{"compound": "ordered SiAs₀.₅P₀.₅", "system": "sheet", "method": "HSE06", "remark": "doubtful: it includes the strain energy of another functional's geometry", "energy of mixing from SiP and SiAs as such sheets [meV/atom]": 4.601}
{"compound": "titanium molybdenum nitride TiMoN", "space_group": "#74", "method": "MACE-MPA-0 (machine-learned potential)", "energy of formation [eV per atom]": -0.89}
{"compound": "ordered Al₀.₅In₀.₅P₀.₂₅As₀.₇₅", "space_group": "#6", "method": "HSEsol", "remark": "doubtful: it includes the strain energy of another functional's geometry", "energy of mixing from In4PAs3 and Al4PAs3 in the Pm structure [meV/atom]": 6.767}
{"compound": "M'-yttrium tantalate(010) surface", "system": "16.6 Å thick", "method": "HSE06@PBE", "calculated band gap [eV]": 5.98, "measured": "YTaO4 (P2/c): optical gap 5.1 eV (at an unstated temperature, from absorption and luminescence, on a powder)"}
{"compound": "hafnium tin oxide HfSnO₄", "space_group": "#65", "system": "(100) surface plane, 13.7 Å thick", "method": "PBE", "surface energy [J/m²]": 0.87}
{"compound": "TiN (titanium nitride)", "space_group": "#139", "system": "ε_biaxial = -0.75%, strain plane (001)", "method": "LAK", "density of states within about 0.4 eV of the Fermi level [states/eV per atom]": 0.398}
{"compound": "Ca₂Sr₂AsPBr₂", "space_group": "#139", "method": "r2SCAN", "remark": "doubtful: it includes the strain energy of another functional's geometry", "energy of mixing from SrCaAsBr and SrCaPBr in the P4/mmm structure [meV/atom]": -0.218}
{"compound": "ordered W₀.₅Mo₀.₅O₃", "space_group": "#103", "method": "LDA", "calculated widest gap near the Fermi level [eV]": 0.697, "calculated gap between filled and empty levels [eV]": 0.697}
{"compound": "WSeS (tungsten sulfoselenide)", "system": "sheet", "method": "PBE", "remark": "doubtful", "ionization potential [eV]": 5.07}
{"compound": "HfGeTe₄(110) surface", "space_group": "#36", "system": "3.8 Å thick", "method": "HSE06@PBE", "calculated band gap [eV]": 2.00, "measured": "bulk HfGeTe4 (Cmc21): optical gap 0.6 eV (assuming an indirect gap, at room temperature, from a Tauc plot of absorption)"}
{"compound": "ilmenite nickel titanate(0001) surface", "system": "9.2 Å thick", "method": "PBEsol+U", "remark": "doubtful: it includes the strain energy of another functional's geometry", "surface energy [J/m²]": 1.15}
{"compound": "ordered Hf₀.₄Zr₀.₂Ti₀.₄N", "space_group": "#12", "method": "PET-OMAD-S (machine-learned potential)", "volume [Å³ per atom]": 10.7}